Calculated properties

[MS1] ZnPb5S5Te (Cm): theoretical E_gap = 1.0 eV
[HSE12s] TaCr2SiC4 (P3m1), at 4.5 GPa: theoretical E_gap = 0.0 eV
[HSE] RaSrMgMoO6 (F-43m), on the lattice of BaSrMgMoO6: theoretical E_gap = 3.6 eV
[r²SCAN] In4K (I4/mmm): theoretical E_gap = 0.0 eV
[GGA-PBEsol] Sc4P3Se (Pm-3m), at the lattice parameters of Sc4As3Se: theoretical E_gap = 0.0 eV
[TASK] hexagonal LiO (P6_3/mmc), -0.5% uniaxial deformation along [11-20]: theoretical E_gap = 3.3 eV [observed: unstrained LiO (P63/mmc): optical gap = 3.0 eV (powder, 295 K, UV/Vis diffuse reflectance)]
[HSE] Na3K3O2S (Cm): theoretical E_gap = 2.3 eV
[HSE] In3Al4P4As3 (R3m), at 1 GPa: theoretical E_gap = 1.5 eV
[HSE] Cd3MgO4 (P-43m), +0.75% uniaxial deformation along [110]: theoretical E_gap = 1.8 eV
[HSE] InHg2AgSe4 (I-42m), ε_biax = -3% in the (001) plane, all other strains zero: theoretical E_gap = 0.5 eV
[HSE] In4P3Sb (R3m), at the lattice parameters of In4As3Sb: theoretical E_gap = 0.0 eV
[PBEsol+SOC] C40 TaGe2: theoretical E_gap = 0.0 eV [observed: band gap = 0 eV (C40, a metal, no gap)]
[TPSS] GaAlPdRu (Pmmm), at the lattice parameters of RuPdZnGa: theoretical E_gap = 0.0 eV
[TASK] TlBa2SbO6 (I4/m): theoretical E_gap = 1.2 eV
[PBEsol+DMFT] CrHf4 (I4/m): theoretical E_gap = 0.0 eV
[r²SCAN+D3(BJ)] Al3GaAs2PSb (Cm): theoretical E_gap = 0.9 eV
[HSE] CuAlSn2O6 (R3), at 8 GPa (remark: doubtful): theoretical E_gap = 1.2 eV
[DFT-LDA] beta-TeO3, -0.8% uniaxial deformation along [0001]: theoretical E_gap = 1.3 eV [observed: unstrained TeO3 (VF3-type rhombohedral (phase I, beta-TeO3), R-3c): band gap = 3.25 eV (powder)]
[GGA-PBEsol] CuCo3NiTa (R3m): theoretical E_gap = 0.0 eV
[r²SCAN+rVV10+SOC] AgAu2Cu2 (C2/c): theoretical E_gap = 0.0 eV
[HSE] InB4N5 (Imm2): theoretical E_gap = 3.1 eV
[r²SCAN+SOC] Al3Hf6CN2 (C2/m): theoretical E_gap = 0.0 eV
[r²SCAN] CuAuRb2Se2 (C2/m), -2% uniaxial deformation along [001]: theoretical E_gap = 1.6 eV
[DFT-LDA] VScBa2O6 (Fm-3m): theoretical E_gap = 1.4 eV